{"compound": "CdHgZn2Te4", "space_group": "Cm", "system": "+2% axial strain along [100] at fixed cross-section", "method": "optB86b-vdW", "calculated minimum direct band gap [eV]": 0.190}
{"compound": "AlAsS3Se", "space_group": "P1", "method": "HSE06 hybrid DFT", "calculated minimum direct band gap [eV]": 2.545}
{"compound": "SnMgSe2", "space_group": "P63mc", "method": "sX-LDA", "calculated minimum direct band gap [eV]": 1.838}
{"compound": "wolframite-type MgMoO4", "space_group": "P2/c", "experiment": "MgMoO4 (C2/m): optical gap = 4.97 eV (the energy at which the edge's Urbach tails converge, from 100 to 500 K, by optical absorption, on a single crystal)", "method": "TM", "calculated minimum direct band gap [eV]": 2.553}
{"compound": "MgCd3O4", "space_group": "P-43m", "method": "HSE12", "calculated minimum direct band gap [eV]": 2.265}
{"compound": "Cd4ZnSe2Te3", "space_group": "R3m", "method": "HSE06 hybrid DFT", "calculated minimum direct band gap [eV]": 1.113}
{"compound": "ilmenite-type MgTiO3", "experiment": "band gap = 3.7 eV (298 K)", "method": "vdW-DF-cx", "calculated minimum direct band gap [eV]": 3.642}
{"compound": "Mg2GaBiO6", "space_group": "R3", "system": "(10-10) plane strained biaxially by -4.5%, remaining dimensions unchanged", "method": "HSE06 hybrid DFT", "calculated minimum direct band gap [eV]": 3.522, "strain energy [meV per atom]": 60.40, "average in-plane stress (σ_xx + σ_yy)/2 (tensile > 0) [GPa]": -21.29}